Formula  Symmetry  Case  Method  Remark  Highest Γ-point phonon frequency [cm⁻¹]  experiment
ordered In0.5Ga0.5Se  -  two-dimensional structure, +2% uniaxial strain along the shortest lattice vector, other dimensions fixed  PET-OMat-S+D3(BJ) (machine-learned potential)  without LO-TO splitting  258  -
delta1-molybdenum mononitride  -  under biaxial strain of -3% in the (0001) plane  DFT-PBEsol  without LO-TO splitting  550  -
PdNi2  P-6m2  -  EAM (force field)  without LO-TO splitting  282  -
Mg6SeTe5  Cmmm  under biaxial strain of +0.8% in the (001) plane  DFT-PBEsol  without LO-TO splitting  210  -
In2PSb  P-4m2  -  DFT-PBE  without LO-TO splitting  260  -
AlGa5P6  C222  under biaxial strain of +1.2% in the (001) plane  DFT-PBEsol  without LO-TO splitting  435  -
In4PAs3  Cmm2  +1.2% biaxial strain in the (100) plane  DFT-PBE  without LO-TO splitting  285  -
Ta5NbN3  Cm  -  MACE-MPA-0 (machine-learned potential)  without LO-TO splitting  576  -
NaCu4Se3  P4/mmm  -  PET-OMAD-S (machine-learned potential)  without LO-TO splitting  199  -
CuIr  P63/mmc  -  SevenNet-l3i5 (machine-learned potential)  without LO-TO splitting  240  -
ordered Sc0.5Al0.5N  P-6m2  lattice parameters set to InAlN2 values  DFT (LDA)  without LO-TO splitting  641  -
GaSe  P63/mmc  on the lattice of GaTe  PBE+D3(BJ)  without LO-TO splitting  265  unstrained GaSe (P-6m2): highest zone-centre phonon 306 cm⁻¹ (Raman)
InAg  P-6m2  [11-20] axis strained uniaxially by +2.25%  DFT (r2SCAN)  without LO-TO splitting  148  -
MoRuN2  P3m1  -  PET-OMat-S (machine-learned potential)  without LO-TO splitting  624  -
rock-salt indium mononitride  -  [001] axis strained uniaxially by +1.5%  DFT (r2SCAN)  without LO-TO splitting  302  InN (F-43m): highest zone-centre phonon 457 cm⁻¹ (film, Raman scattering)
hafnium(IV) sulfide (HfS2)  P-3m1  lattice parameters set to NbS2 values  rev-vdW-DF2  without LO-TO splitting  362  unstrained HfS2 (1T, P-3m1): highest zone-centre phonon 340.2 cm⁻¹ (300 K, Raman scattering)